Simulation summary

compound  symmetry  system  functional  remark  theoretical band-gap energy [eV]  lab value
24R-carborundum  -  (0001) in-plane biaxial strain of +3.6%  GFN1-xTB (tight binding)  -  1.98  unstrained SiC (24-layer polytype, R3m): band gap 2.73 eV (the lowest indirect exciton gap, at an unstated temperature)
MgCd5Se3Te3  P3m1  +1% uniaxial strain along [0001], other dimensions held  HSE06@PBE  -  1.00  -
intermetallic Ni₃In₂Bi₂  C2/m, monoclinic  (100) in-plane biaxial strain of +3%  PBEsol  -  0.00  -
SiS2-type beryllium dichloride  -  -  GW (G0W0 from PBE)  -  9.23  -
ZnBi₂GeO₆  R3, rhombohedral  constrained to the ZnBi₂SnO₆ lattice  HSEsol  -  4.13  -
scandium gallium aluminum oxide Sc₂GaAlO₆  Cm, monoclinic  -  GLLB-SC  -  6.50  -
gallium(III) nitride  P6₃/mmc, hexagonal  -  HSE06@PBE  -  2.49  GaN (wurtzite, P63mc): band gap 3.4 eV (at Γ)
InCrBr3  P21/c  -1.5% biaxial strain in the (001) plane  HSE06  -  2.33  -
indium gallium phosphide In₂GaP₃  Imm2, orthorhombic  -  r2SCAN  -  1.35  -
BaSrNbTiO6  P4mm  -  PBEsol  -  0.00  -
gallium aluminum antimonide GaAlSb₂  R3m, rhombohedral  -  PBE  -  0.21  -
Sn3SO6  Cmcm  on the lattice of Pb3SO6  HSE06@PBE  -  3.69  -
4H-ZnS  P63mc  +0.8% biaxial strain in the (0001) plane  RPBE  -  2.38  unstrained ZnS (4H, P63mc): band gap 3.85 eV
hafnium tin oxide HfSnO₄  P2₁2₁2, orthorhombic  -  HSE06  doubtful: the cells may differ in a second way, such as a distortion that only some of them made, so their differences needn't come from the stated change  4.82  -
intermetallic Co₃NiFe₈  Pm3̄m, cubic  -  PBEsol  -  0.00  -
barium calcium titanium oxide BaCaTi₂O₆  Fm3̄m, cubic  constrained to the BaSrTi₂O₆ lattice  WC  -  1.91  -
CaSn2ZnSe4  P4mm  at 4 GPa  WC  -  0.00  -
PTeSbSe₂  -  two-dimensional crystal, constrained to the PTeAsSe₂ lattice  HSE06  -  0.70  -
magnesium cadmium zinc oxide Mg₄CdZnO₆  P2/m, monoclinic  at 16 GPa  HSE06@PBE  -  4.63  -
magnesium zinc oxide MgZnO₂  P6̄m2, hexagonal  -  r2SCAN  -  1.79  Mg0.5Zn0.5O (alloy): band gap 4.5 eV (film, metastable solid solution)
La2O3  P6/mmm  -1% biaxial strain in the (0001) plane  HSE06@PBE  -  2.84  unstrained La2O3 (P-3m1): band gap 6.0 eV
InGaSe2  -  sheet, +2% biaxial strain in its plane  HSE06@PBE  -  2.11  -
trigonal elemental selenium  -  (112̄0) in-plane biaxial strain of +2.4%  PBE+D3(BJ)  -  0.26  unstrained Se (P3121): band gap 1.74 eV
intermetallic AgCuCoSn  F4̄3m, cubic  at 7.5 GPa  PBEsol  -  0.00  -
tin zirconium selenide SnZrSe₄  I4̄, tetragonal  (001) biaxial strain, ε_∥ = +3%, ε_⊥ = 0  HSE06@PBE  -  1.92  -
WSSe  R3m, rhombohedral  -  GFN1-xTB (tight binding)  -  1.52  WSSe (R3m): optical gap 1.77 eV (film, 1 layer, 295 K, micro-photoluminescence peak)
RuPBr  P6̄m2, hexagonal  -  HSE03  -  0.00  -
magnesium zinc oxide Mg₃Zn₄O₇  R3m, rhombohedral  -  PBE+D3  -  1.07  -
indium(II) sulfide  C2/m, monoclinic  -  rev-vdW-DF2  -  0.67  InS (β, orthorhombic, Pnnm): band gap 2.07 eV (indirect)
rubidium tellurite  C2/m, monoclinic  (010) in-plane biaxial strain of +2%  PBEsol  -  3.55  -
titania(B)  C2/m, monoclinic  (001) in-plane biaxial strain of -1.5%  GFN1-xTB (tight binding)  -  2.10  TiO2 (TiO2 (B), C2/m): band gap 3.0 eV (n-type)
Al₂TeSe  Cm, monoclinic  -  LDA  -  0.83  -